DFT results

| crystal | space group | case | theory | remark | result | experiment |
|---|---|---|---|---|---|---|
| PbHgSTe | R3m | - | LDA | - | atomic volume 29 Å3/atom | - |
| AlAgPtRu | P-43m | - | PBEsol | doubtful | largest single-site spin moment (m_max) 0.544 μ_B | - |
| ordered Cs0.5Rb0.5GeBr3 | Pm | using the CsRbGe2I6 cell parameters | r2SCAN | - | calculated smallest direct gap 3.736 eV | - |
| VNaKF6 | F-43m | -1% isotropic strain within the (001) plane | PBEsol | - | atomic volume 15 Å3/atom | - |
| cubic perovskite ZrBaO3 | - | +2.4% isotropic strain within the (110) plane | PBE | - | frequency of the lowest Γ-point optical mode (negative values denote imaginary frequencies) 29.47 cm^-1 | - |
| AgCrSe2 | R3m | on the lattice of AgCrS2 | PBEsol | - | mean nearest-neighbor separation 2.388 Å; first-shell ⟨d⟩ at the Se site 2.458 Å | - |
| Hg6SSe5 | R3 | - | PBEsol | - | atomic volume 28 Å3/atom | - |
| W2SeTe3 | P3m1 | at 6 GPa | HSE06 | - | calculated smallest direct gap 1.289 eV | - |
| Bi2Sb2SeS3Te2 | - | sheet | HSE06 | doubtful | ionisation energy 6.1 eV | - |
| AgCaAs | P63/mmc | - | PBE+D3(BJ) | - | atomic volume 22 Å3/atom | AgCaAs (P-62m): volume = 21.32 Å³/atom (diffraction) |
| ordered Ta0.5Nb0.5 | P4/nmm | P4/nmm configuration, 75% heteroatomic pairs | PBE | - | density of states N(E) averaged over approximately EF ± 0.4 eV 1.374 states/eV per atom; E_rel (reference: P4/nmm ordering, 25% unlike pairs) -0.940 meV atom⁻¹ | - |
| ordered Ga0.5Al0.5P0.25As0.75 | P-4m2 | - | GFN1-xTB (tight binding) | - | atomic volume 23 Å3/atom | - |
| Sn4Cu4PdAu3 | Amm2 | - | PBEsol | - | atomic volume 17 Å3/atom | - |
| Bi3Sb | Cm | - | PBE | - | atomic volume 36 Å3/atom | - |
| SnCuO2 | - | two-dimensional crystal | PBE | doubtful | density of states N(E) averaged over approximately EF ± 0.2 eV 0.224 states/eV per atom | - |
| Co2RhTa | P4/mmm | - | PBEsol | - | frequency of the lowest Γ-point optical mode (negative values denote imaginary frequencies) 138.9 cm^-1 | - |